DFT results

SnIn<sub>5</sub>Sb<sub>3</sub>Te (space group P1, No. 1) by hybrid DFT (HSE06) (remark: without spin-orbit coupling) -> theoretical E<sub>g</sub> 0.21 eV
Ti<sub>4</sub>CaSr<sub>3</sub>O<sub>12</sub> (space group C2, No. 5) by hybrid DFT (HSE06) -> theoretical E<sub>g</sub> 3.60 eV
CdHg<sub>3</sub>Te<sub>4</sub> (space group P-43m, No. 215) by hybrid DFT (HSE06) (remark: without spin-orbit coupling) -> theoretical E<sub>g</sub> 0.33 eV
NaSi<sub>2</sub>N<sub>3</sub> (space group Cmc2<sub>1</sub>, No. 36) by hybrid DFT (HSE06) -> theoretical E<sub>g</sub> 5.76 eV
Fe<sub>8</sub>CoZn<sub>3</sub>O<sub>16</sub> (space group P-4m2, No. 115) by hybrid DFT (HSE06) -> theoretical E<sub>g</sub> 2.49 eV
TiSn3O8 (space group Immm) by hybrid DFT (HSE06) -> theoretical E<sub>g</sub> 3.76 eV
MgCu<sub>2</sub>SiSe<sub>2</sub>S<sub>2</sub> (space group C2, No. 5) by DD-r2SCANH with spin-orbit coupling -> theoretical E<sub>g</sub> 2.73 eV
TaAl<sub>11</sub>La<sub>6</sub>O<sub>28</sub> (space group C2, No. 5) by hybrid DFT (HSE06) -> theoretical E<sub>g</sub> 5.91 eV
Na<sub>2</sub>Te<sub>4</sub>O<sub>9</sub> (space group P-1, No. 2) by DD-r2SCANH with spin-orbit coupling -> theoretical E<sub>g</sub> 5.21 eV
Al<sub>5</sub>C<sub>3</sub>N (space group P6<sub>3</sub>/mmc, No. 194) by DD-RSH-CAM -> theoretical E<sub>g</sub> 2.57 eV [measured: Al5C3N (alloy, P63/mmc): band gap = 2.2 eV]
Y<sub>6</sub>Ca<sub>2</sub>RaO<sub>12</sub> (space group P-6, No. 174) by DFT (r2SCAN) -> theoretical E<sub>g</sub> 3.78 eV
cubic Mg<sub>2</sub>Ge by DD-r2SCANH with spin-orbit coupling -> theoretical E<sub>g</sub> 0.63 eV [measured: band gap = 0.57 eV (0 K, indirect)]
hexagonal GaInO<sub>3</sub>, NM calculation by DFT (r2SCAN) -> theoretical E<sub>g</sub> 2.22 eV [measured: GaInO3 (β-Ga2O3 type, C2/m): band gap = 3.3 eV (approximate)]
hexagonal ZnTe (space group P6<sub>3</sub>mc, No. 186) by hybrid DFT (HSE06) -> theoretical E<sub>g</sub> 2.35 eV [measured: ZnTe (P63mc): band gap = 2.3 eV (nanostructure, micro-photoluminescence of single nanowires at room temperature)]
Au₂RbAsS₄ (space group I222) by hybrid DFT (HSE06) -> theoretical E<sub>g</sub> 1.89 eV
CuYOSe (space group P4/nmm, No. 129) by TASK -> theoretical E<sub>g</sub> 2.45 eV [measured: optical gap = 2.58 eV (polycrystal, bulk sample)]
HgAg<sub>2</sub>SiSe<sub>3</sub>S (space group Cm, No. 8) by G0W0 with spin-orbit coupling -> theoretical E<sub>g</sub> 1.28 eV
Ti3W2O12 (space group Pbcn) by hybrid DFT (HSE06) -> theoretical E<sub>g</sub> 3.76 eV
EuB<sub>2</sub>S<sub>4</sub> (space group P2<sub>1</sub>/c, No. 14) by hybrid DFT (HSE06) -> theoretical E<sub>g</sub> 2.92 eV
PbNiF6 (space group R-3) by hybrid DFT (HSE06) -> theoretical E<sub>g</sub> 2.93 eV
Sn<sub>2</sub>FeMgO<sub>6</sub> (space group P1, No. 1) by r2SCAN+U -> theoretical E<sub>g</sub> 1.17 eV
hexagonal Li<sub>2</sub>O<sub>2</sub> (space group P6<sub>3</sub>/mmc, No. 194) by r2SCANh -> theoretical E<sub>g</sub> 4.08 eV [measured: optical gap = 3.0 eV (powder, 295 K, UV/Vis diffuse reflectance)]
SnInNaO<sub>4</sub> (space group Pmc2<sub>1</sub>, No. 26) by hybrid DFT (HSE06) -> theoretical E<sub>g</sub> 3.41 eV
CdCa<sub>3</sub>Te<sub>4</sub> (space group P-43m, No. 215) by DD-r2SCANH with spin-orbit coupling -> theoretical E<sub>g</sub> 3.25 eV
ZnCuLa (space group Imma, No. 74) by DFT (r2SCAN) -> theoretical E<sub>g</sub> 0.00 eV
HgP<sub>2</sub> (space group P6<sub>3</sub>/mmc, No. 194) by hybrid DFT (HSE06) -> theoretical E<sub>g</sub> 0.49 eV
Bi<sub>2</sub>Ca<sub>2</sub>Ba<sub>2</sub>S (space group I4/mmm, No. 139) by G0W0 with spin-orbit coupling -> theoretical E<sub>g</sub> 0.87 eV
ε-GaTe by DD-r2SCANH with spin-orbit coupling -> theoretical E<sub>g</sub> 1.42 eV [measured: GaTe (monoclinic layered, C2/m): band gap = 1.66 eV (photoluminescence)]
SiAsN<sub>3</sub> (space group P2<sub>1</sub>, No. 4) by DFT (r2SCAN) -> theoretical E<sub>g</sub> 3.73 eV
BeZnSi2P4 (space group I-4) by hybrid DFT (HSE06) -> theoretical E<sub>g</sub> 1.95 eV
In<sub>2</sub>Ba<sub>4</sub>O<sub>7</sub> (space group P2<sub>1</sub>/c, No. 14) by hybrid DFT (HSE06) -> theoretical E<sub>g</sub> 3.73 eV
Ga2BiP (space group I-42d) by r2SCANh -> theoretical E<sub>g</sub> 0.63 eV